First-principles data

Within r²SCAN, monoclinic Ag2KCs3As2 in Pm, monoclinic is found to have a bulk modulus of 19 GPa.
Within r²SCAN, monoclinic W2TiHfC3 in Cm, monoclinic is found to have a density of states within about 0.2 eV of the Fermi level of 0.359 states/eV per atom.
Co3Pt8 in C2/m (on the lattice of Co3Ni8) was studied in PBEsol, where its mean distance to the nearest neighbour equals 2.366 Å and its mean distance from the Pt site to its 12 nearest neighbours equals 2.462 Å.
tetragonal Pb5S2SeTe2 in I4mm, tetragonal (ε_biax = +0.8% in the (110) plane) was studied in r²SCAN, where its strain normal to the (110) plane equals -0.195 %.
When C30H15IN9 (P1) at ambient pressure is measured, the volume is 12.48 Å³/atom (293 K, diffraction). triclinic C30H15IN9 in P1, triclinic (under 4 GPa) was studied in rVV10, where its volume equals 9.9 Å³/atom.
tetragonal Al2SSe2 in I4_1md, tetragonal was studied in PBEsol, where its hole mass (harmonic mean over directions) equals 0.479 m_e, its shear modulus (Hill average) equals 12.66 GPa, its Young's modulus (Hill average) equals 32.96 GPa, its elastic constant C11 equals 74.25 GPa and its elastic constant C12 equals 13.10 GPa.
Within MACE-MPA-0 (machine-learned potential), rhombohedral Cr2HfC2 in R-3m, rhombohedral is found to have a formation energy of -0.28 eV/atom.
Within r²SCAN, orthorhombic Cu4Ag3Al in Pmm2, orthorhombic (keeping the NiAg3Cu4 lattice) is found to have a density of states within about 0.2 eV of the Fermi level of 0.255 states/eV per atom.
monoclinic HgAu2SiS3Se in Cm, monoclinic was studied in PBEsol, where its formation energy equals -0.20 eV/atom.
tetragonal CdCu2GeTe4 in I-42m, tetragonal (sheared by +4.5% between the [110] and [001] axes) was studied in N12, where its energy relative to the unstrained cell equals 5.056 meV/atom and its shear stress equals 1.292 GPa.
Ba2SrLu4O9 in R32 (at 5 GPa) was studied in PBEsol, where its volume equals 15.1 Å³/atom.
rhombohedral ordered Cd0.25Zn0.75O in R-3m, rhombohedral was studied in HSE06 (remark: doubtful: it includes the strain energy of another functional's geometry), where its formation energy equals -1.30 eV/atom.